Calculations on face-centered cubic Pt with LDA yield a C44 of 84.45 GPa, a Voigt-Reuss-Hill Poisson ratio ν_VRH of 0.393, a polycrystalline longitudinal sound velocity of 4.294 km/s, a polycrystalline shear wave velocity of 1.806 km/s and a θD from the mean sound velocity of 247.4 K. When Pt (Fm-3m) is measured, the C44 is 77 GPa (extrapolated to 0 K), the Poisson's ratio is 0.377, the longitudinal speed of sound is 3.96 km/s (polycrystal, 293 K), the transverse speed of sound is 1730 m/s (293 K) and the Debye temperature is 230 K (moderate-temperature value).
With PBEsol, we obtain for In2GaSbAs4 (space group I-4, #82) a crystallographic density Dx of 5.290 g/cm³, an average nearest-neighbor distance of 2.569 Å, an a-axis lattice constant of 6.056 Å, a lattice constant c of 12.34 Å and a mean distance d_avg of the 4 nearest atoms from the Sb site of 2.772 Å.
Calculations on ordered Ga0.5Al0.5 (space group Pm-3m, #221) with AM05 (remark: doubtful: it includes the strain energy of another functional's geometry) yield an energy relative to the Cm phase of 55.44 meV atom⁻¹.
Calculations on ordered In0.5Ga0.5P0.5Sb0.5 (space group Pmm2, #25) with PET-OMAD-S (machine-learned potential) yield a cell volume per atom of 26.8 Å3/atom.
With r2SCAN+rVV10, we obtain for W3TaS2Se6 (space group P3m1, #156) (remark: doubtful: the average over energy may be far from the value at the Fermi level itself, and can even change the other way) an electronic density of states near the Fermi level (within about 0.4 eV) of 0.184 states/eV per atom.
With LDA, we obtain for B4N3As (space group Pmm2, #25) an electronic density of states near the Fermi level (within about 0.2 eV) of 0.046 states/eV per atom.
With PBE+U, we obtain for LiGeVO4 (space group Cmcm) a magnetization M of 0.00 Bohr magnetons per atom.
With PET-OMat-S (machine-learned potential), we obtain for Ag2In (space group Amm2) a ΔHf of -0.03 eV/atom.
Calculations on Pb2TiSnO6 (space group P4mm, #99) with PBEsol0 yield a theoretical lowest direct bandgap of 4.102 eV.
Calculations on Ni3Cu3Sn2 (space group Pmm2, #25) with r2SCAN yield a ΔHf of -0.05 eV/atom.
Calculations on Pb3S2Te (space group I4/mmm) (-1% uniaxial strain along [001]) with PET-OMat-S (machine-learned potential) yield a strain energy of 1.063 meV atom⁻¹ and a uniaxial stress σ (positive in tension) of -1.138 GPa.
With PBE, we obtain for LuAl3O6 (space group R3, #146) (+2.25% (11-20) biaxial strain, out-of-plane dimension fixed) (remark: doubtful) an orientationally averaged effective hole mass (harmonic average) of 2.586 m_e and a strain energy of 12.09 meV atom⁻¹.
Calculations on Al2Rh (space group P4/mmm, #123) ([100]–[001] shear strain: +6.75%) with PET-OMat-S (machine-learned potential) yield a softest optical mode frequency at q = 0 (negative if unstable) of 156.9 cm⁻¹.
Calculations on ordered Ga1.5Al0.5NAs (space group Cmm2, #35) (biaxially strained by -2% in the (001) plane) with PBE+D3 yield an electronic density of states near the Fermi level (within about 0.2 eV) of 0.160 states/eV per atom, a strain energy of 7.207 meV atom⁻¹ and an average in-plane stress (σxx + σyy)/2 (tensile > 0) of -3.050 GPa.
With rigid-ion Morse (force field), we obtain for MgTiO3 (space group Pm-3m, #221) (remark: without LO-TO splitting) a maximum zone-center phonon frequency (no LO-TO splitting) of 788 cm⁻¹. Experimentally, MgTiO3 (R-3) has a highest zone-centre phonon of 714 cm⁻¹ (powder, 293 K, Raman spectroscopy).
Calculations on Sn3S2Se (space group Immm) (-2% biaxial strain in the (100) plane) with PBEsol yield an a-axis lattice constant of 4.170 Å, a lattice constant b of 5.698 Å, a lattice constant c of 12.06 Å, a crystallographic density Dx of 5.788 g/cm³, an average nearest-neighbor distance of 2.850 Å and a shortest S–X distance (X in the first shell) of 2.851 Å.
Calculations on ordered SnS0.6Se1.4 (space group P3m1, #156) (biaxially strained by +1.5% in the (0001) plane) with SevenNet-0+D3(BJ) (machine-learned potential) (remark: doubtful: it relaxed to a cell whose proportions differ from the given one's by over 8%) yield a strain energy of 3.340 meV atom⁻¹ and an average in-plane stress (σxx + σyy)/2 (tensile > 0) of 1.471 GPa.
Calculations on K2SnBr6 (space group P21/c, #14) with PBEsol (remark: doubtful: it includes the strain energy of another functional's geometry) yield a ΔHf of -1.46 eV/atom. Experiment gives it a formation enthalpy of -1214 kJ/mol, or -1.398 eV per atom (at 298 K, by solution calorimetry).
Calculations on wurtzite ZnO (space group P63mc) with rigid-ion Morse (force field) yield a cell volume per atom of 11.6 Å3/atom. In the lab, it shows a volume of 11.90 Å³/atom (293 K, diffraction).
Calculations on Cr2Tl (space group I4/mmm) (+1.5% biaxial strain in the (001) plane) with PBEsol yield a softest optical mode frequency at q = 0 (negative if unstable) of 130.0 cm⁻¹.
With PBE, we obtain for groutite (HMnO2) a magnetization M of 0.00 Bohr magnetons per atom.
Calculations on MoSSe (space group P-6m2) (-2.25% biaxial strain in the (0001) plane) with GFN1-xTB (tight binding) (remark: doubtful: it relaxed to a cell whose proportions differ from the given one's by over 8%) yield an electron band mass of 0.87 m_e.
Calculations on ordered In0.5Ga0.5P0.625As0.375 (space group Cm, #8) (ordered Cm structure with 50% unlike-atom pairs) with PBE yield a cell volume per atom of 24.6 Å3/atom.
With PBE, we obtain for TiO2 (space group P42/nmc, #137) (under 2 GPa pressure) a cell volume per atom of 10.0 Å3/atom. In the lab, TiO2 (P42/mnm) at ambient pressure shows a volume of 10.40 Å³/atom (diffraction).
Calculations on SiIn (space group Fm-3m, #225) with PBEsol yield a cell volume per atom of 21.4 Å3/atom.
With SCAN, we obtain for LaScB2O6 (space group R-3) (+1.5% uniaxial strain along [11-20]) a strain energy of 1.268 meV atom⁻¹ and a uniaxial stress σ (positive in tension) of 2.494 GPa.
With LDA, we obtain for W2MoGeSi5 (space group Fmm2) a longest Ge–neighbour distance in the first coordination sphere of 2.643 Å.
Calculations on Ca4BiAs (space group I4mm, #107) (under 2 GPa pressure) with PET-OMAD-S (machine-learned potential) yield a softest optical mode frequency at q = 0 (negative if unstable) of 71.64 cm⁻¹.
Calculations on K2MnV2O7 (space group P-421m, #113) with PBE+U yield a largest local magnetic moment (spin contribution) of 4.550 Bohr magnetons.
With PET-OMat-S+D3(BJ) (machine-learned potential), we obtain for α-quartz SiO2 (space group P3221) (+2% biaxial strain in the (0001) plane, other dimensions held) a strain energy of 3.110 meV atom⁻¹ and an average in-plane stress (σxx + σyy)/2 (tensile > 0) of 1.937 GPa.
With PBEsol, we obtain for ordered AgIn0.5Ga0.5Se2 (space group I-4, #82) (+2.4% (110) biaxial strain, out-of-plane dimension fixed) an average nearest-neighbor distance of 2.535 Å, a shortest Ga–X distance (X in the first shell) of 2.468 Å and a longest Ga–neighbour distance in the first coordination sphere of 2.476 Å.
Calculations on Co2Ir2NiCu3 (space group P1, #1) (biaxially strained by -0.8% in the (001) plane) with PBE yield a longest Co–neighbour distance in the first coordination sphere of 2.683 Å and a strain perpendicular to the (001) plane of 0.553 %.